According to LDA, Al2B4AsP5 (space group Cm) has a calculated band gap of 0.15 eV. At the r²SCAN level, Ir5Ni (space group P4/mmm) (+2% biaxial strain in the (110) plane, other dimensions held) shows a calculated band gap of 0.00 eV. At the r²SCAN50 level, B3PN2 (space group Cmcm) (remark: doubtful: the cells may differ in a second way, such as a distortion that only some of them made, so their differences needn't come from the stated change) shows a calculated band gap of 3.73 eV. At the r²SCAN+SOC level, BaAg2Si2 (space group I4/mmm) (+2% biaxial strain in the (110) plane, other dimensions held) shows a calculated band gap of 0.00 eV. At the r²SCAN+SOC level, BaHfSe3 (space group R-3c) (on the lattice of BaHfS3) shows a calculated band gap of 0.70 eV. At the HSE level, Sc2InN3 (space group P-3m1) (at 2 GPa) shows a calculated band gap of 2.10 eV. According to r²SCAN+D3(BJ), Ga2TeSe (space group R3m) (+3% biaxial strain in the (0001) plane, other dimensions held) has a calculated band gap of 0.60 eV. In experiments on GaTe0.5Se0.5 (alloy, monoclinic, C2/m), the band gap is 1.8 eV (nanostructure, photoluminescence). According to HSE, delta-niobium mononitride has a calculated band gap of 0.00 eV. As measured, NbN (Fm-3m) has a band gap of 0 eV (a metal, no gap). At the LDA level, Rb2ZrCl2Br4 (space group C2/m) (+1% uniaxial strain along [010]) shows a calculated band gap of 2.77 eV. According to HSE06+D3(BJ), Sb2S2Se (space group R-3m) (at 4.5 GPa) has a calculated band gap of 0.28 eV. When Sb2S2Se (alloy, Pnma) is measured, the band gap is 1.42 eV (film, optical transmission). According to TASK, SnGe2SiO8 (space group C2/m) has a calculated band gap of 3.54 eV. At the HSE level, BaS3 (barium trisulfide) (space group Aea2) (+2.4% uniaxial strain along [010], other dimensions held) shows a calculated band gap of 2.22 eV. In experiments on BaS3 (P-421m), the optical gap is 2.6 eV (give or take 0.1, at room temperature, from a Tauc plot of transmittance, on a polycrystalline film). According to r²SCAN, SnGeSi4 (space group Imm2) (at 1 GPa) has a calculated band gap of 0.46 eV. According to DD-r²SCANH, Mg2Cd3S5 (space group R3m) has a calculated band gap of 3.42 eV. According to HISS+SOC, KO2Cl (space group Cmcm) has a calculated band gap of 4.89 eV. According to HSE, Ga7As6Sb (space group I-4m2) has a calculated band gap of 1.03 eV. According to HSE, RuIn3 (space group P4_2/mnm) has a calculated band gap of 0.59 eV. At the LDA level, In5N2PAs2 (space group Imm2) shows a calculated band gap of 0.00 eV. At the HSE12 level, LaSc3S4 (space group Pm-3m) shows a calculated band gap of 0.00 eV. At the GW (G0W0@HSE06) level, 4H-germanium (-2.4% uniaxial strain along [11-20], other dimensions held) shows a calculated band gap of 0.77 eV. At the DD-r²SCANH level, Al5As2P3 (space group R3m) shows a calculated band gap of 2.25 eV. According to HSE, KSbTe2 (space group R3m) has a calculated band gap of 1.03 eV. At the r²SCAN level, AlO (space group I4/mmm) shows a calculated band gap of 3.00 eV. At the optB88-vdW level, AgAlO2 (silver aluminum oxide) (space group Pna2_1) (+2.4% shear strain between [001] and [010]) shows a calculated band gap of 0.89 eV. In the lab, unstrained AgAlO2 (Pna21) shows a band gap of 2.95 eV (powder).